Computed values

TaMo (Cmmm)
functional: r²SCAN
cell volume per atom: 16.7 Å^3/atom

monoclinic VTa3O10 (Pm), (001) biaxial strain, ε = -1%
functional: SevenNet-0 (machine-learned potential)
cell volume per atom: 13.6 Å^3/atom

tetragonal NbLuO4 (P-4m2), at 10 GPa
functional: r²SCAN
theoretical bandgap energy: 1.67 eV

cubic CSiO4 (F-43m)
functional: PBE
lowest zone-center optical phonon frequency (negative if imaginary): -212.9 cm-1
one-third of the trace of the high-frequency dielectric tensor: 2.326
isotropically averaged refractive index n(λ → ∞): 1.525
signed birefringence (n_ε − n_ω): 0.000

hexagonal MoSeTe (P-6m2), applied [11-20]–[1-100] shear of +1.8%
functional: rev-vdW-DF2
theoretical bandgap energy: 0.37 eV

CuHFCl (R3m), +1% biaxial strain in the (0001) plane
functional: r2SCAN+D4
remark: doubtful
harmonic average of the effective mass of holes over crystal directions: 0.956 m_0

monoclinic In2Ag2Au3Sb3 (Pm)
functional: r²SCAN
theoretical bandgap energy: 0.00 eV

Zn2Cd2SeTe3 (C2)
functional: r²SCAN
lowest zone-center optical phonon frequency (negative if imaginary): 44.60 cm-1

Cd4Fe2Se3Te3 (Pm)
functional: SevenNet-l3i5 (machine-learned potential)
remark: without LO-TO splitting
highest Γ-point phonon frequency: 199 cm-1

tetragonal Nb2KCsO6 (P4/mmm)
functional: r²SCAN
effective mass of electrons: 0.42 m_0

TaS2, nanosheet
functional: r²SCAN
vacuum work function: 6.04 eV

hcp Ag
functional: PBEsol
cell volume per atom: 16.7 Å^3/atom
experiment: volume 17.81 Å³/atom (diffraction)

hexagonal SiC (P6_3mc), (0001) biaxial strain, ε = -0.5%
functional: PBEsol
lattice strain Δd/d_0 of the (0001) planes: 0.107 %

B20 CoGe (P2_13), at 2 GPa
functional: PET-MAD-S 1.6 (machine-learned potential)
remark: without LO-TO splitting
highest Γ-point phonon frequency: 300 cm-1

trigonal PbTaCSn (P3m1), at the lattice parameters of GeTaCSn
functional: PBEsol
average nearest-neighbor distance: 2.301 Å
average Pb-site bond length (first coordination sphere): 2.884 Å

ZnO (F-43m), +2% biaxial strain in the (111) plane, other dimensions held
functional: PBE
average nearest-neighbor distance: 2.021 Å
shortest O–neighbor distance in the first coordination shell: 2.021 Å
distance from O to its farthest first-shell neighbor: 2.029 Å